HSE06 predicts that the point defect As_Se in SnSSe in I212121, orthorhombic (25% As) has a calculated largest Eg near the Fermi energy of 1.621 eV, a calculated energy of the lowest unoccupied state relative to the highest occupied state of 1.621 eV, a total magnetization of the cell of 1 μB and a largest on-site spin moment of 0.544 μB. Experimentally, SnSSe (alloy, P-3m1) has a band gap of 1.59 eV (nanostructure, diffuse reflectance).
PBEsol gives the neutral point defect Vac_Ti (site 1 of 2) in Ti6CuAl in P-6m2, hexagonal (24-atom cell, from the pure elements) a formation enthalpy of 2.07 eV.
r2SCAN predicts that K4AuCuAsP in Cm, monoclinic has a cell volume per atom of 27.6 Å³/atom.
HSE06 predicts that the point defect Pb_Ga in hexagonal YGaO3 in P63cm, hexagonal (1 in 6) has a calculated largest Eg near the Fermi energy of 1.655 eV, a calculated energy of the lowest unoccupied state relative to the highest occupied state of 0.876 eV, a total magnetization of the cell of 1 μB and a largest on-site spin moment of 0.248 μB.
EAM (force field) gives Fe5Co2 in R-3m, rhombohedral a second-order elastic constant C44 of 63.68 GPa, a Hill-averaged Poisson ratio of 0.320, a polycrystalline P-wave velocity of 5.854 km/s, a S-wave velocity of the polycrystalline material of 3.010 km/s and a Debye characteristic temperature from elastic data of 444.4 K.
PBEsol gives the point defect F_N in δ′-NbN (5.56% F) a DOS within ~0.4 eV of EF of 0.271 states/eV per atom.
PET-OMAD-S (machine-learned potential) gives BaTiBi3 in P63/mmc, hexagonal a second-order elastic constant C44 of 21.64 GPa, a Hill-averaged Poisson ratio of 0.346, a polycrystalline P-wave velocity of 2.710 km/s, a S-wave velocity of the polycrystalline material of 1.316 km/s and a Debye characteristic temperature from elastic data of 141.5 K.
HSE06 predicts that the point defect W_Ti in tetragonal SrTiO3 in I4/mcm, tetragonal (1 in 8) (remark: doubtful) has a calculated largest Eg near the Fermi energy of 3.227 eV. When SrTiO3 (perovskite, I4/mcm) is measured, the band gap is 3.25 eV (single crystal, 8 K, time-gated photoluminescence).
LDA predicts that Nb substituting for Se in β-GaSe in P63/mmc (1 in 16) (remark: doubtful) has a total magnetization of the cell of 0.176 μB and a largest on-site spin moment of 0.086 μB.
PET-OMat-S (machine-learned potential) gives Ta2Ti2Mo5 in Fmm2, orthorhombic a G_VRH of 49.25 GPa, a Hill Young's modulus EH of 136.3 GPa, a highest phonon frequency at q = 0 for the cell used in the calculation of 248.7 cm^-1, a ΔE_mix vs. Fmmm Ti4Mo5 and Fmmm Ta4Mo5 of 3.260 meV/atom, a Hill-averaged Poisson ratio of 0.384 and a polycrystalline P-wave velocity of 4.975 km/s.
PBEsol gives the PdNiAuIn2 (11-20) surface in P3m1, trigonal (6.6 Å film) a surface energy of 1.03 J/m².
r²SCAN+D3(BJ) gives ordered Hf0.8Zr0.2Se1.6Te0.4 in Cm, monoclinic a cell parameter a of 23.55 angstrom, a cell parameter along the b axis of 3.800 angstrom, a c-axis lattice parameter of 9.129 angstrom, a volumetric mass density of 7.064 g/cm3, a mean distance to the closest neighbouring atom of 2.689 angstrom and a cell angle beta (conventional cell) of 103.1 °.